{"compound": "Al1 N1 Ti2", "space_group": "C2/m, #12", "method": "SG4", "atomic volume [Å³ per atom]": 13.0}
{"compound": "Rh", "space_group": "Fm-3m", "method": "PET-OMAD-S (machine-learned potential)", "atomic volume [Å³ per atom]": 13.5, "observed": "volume 13.75 Å³/atom (diffraction)"}
{"compound": "ordered Cd0.5Hg0.5BeTe2", "space_group": "P3m1, #156", "method": "PET-OMat-S (machine-learned potential)", "atomic volume [Å³ per atom]": 29.3}
{"compound": "C1 Ir1 Sr2 Zn1", "space_group": "P4/mmm, #123", "method": "DFT (LDA)", "atomic volume [Å³ per atom]": 21.1}
{"compound": "Ga2 La1 Mg1 Ni2", "space_group": "P-3m1, #164", "method": "PET-OMat-S (machine-learned potential)", "atomic volume [Å³ per atom]": 18.3}
{"compound": "Mg1 Pb2 Se4 Sn1", "space_group": "C2/m, #12", "system": "pressurized to 3 GPa", "method": "hybrid DFT (HSE06)", "atomic volume [Å³ per atom]": 25.4}
{"compound": "In1 O4 Rb2 Tl1", "space_group": "P2/m, #10", "system": "-1% (010) biaxial strain", "method": "DFT (r2SCAN)", "atomic volume [Å³ per atom]": 16.0}
{"compound": "Au1 Ca1 Cu1", "space_group": "Imm2, #44", "method": "DFT-PBEsol", "atomic volume [Å³ per atom]": 19.7}
{"compound": "Au2 Cd3 Ir1", "space_group": "P4/mmm, #123", "method": "DFT-PBEsol", "remark": "doubtful: it relaxed to a cell whose proportions differ from the given one's by over 8%", "atomic volume [Å³ per atom]": 17.4}
{"compound": "Al3 Ga2 In1 Sb6", "space_group": "P3m1, #156", "system": "pressurized to 1 GPa", "method": "HSEsol", "atomic volume [Å³ per atom]": 28.9}
{"compound": "Ag1 Cu1 Se4 Si1 Zn1", "space_group": "I-4, #82", "system": "+0.5% (100) biaxial strain", "method": "PET-MAD-S 1.6 (machine-learned potential)", "atomic volume [Å³ per atom]": 22.7}
{"compound": "PbSn5Se6", "space_group": "C2/m", "method": "hybrid DFT (HSE06)", "atomic volume [Å³ per atom]": 27.4}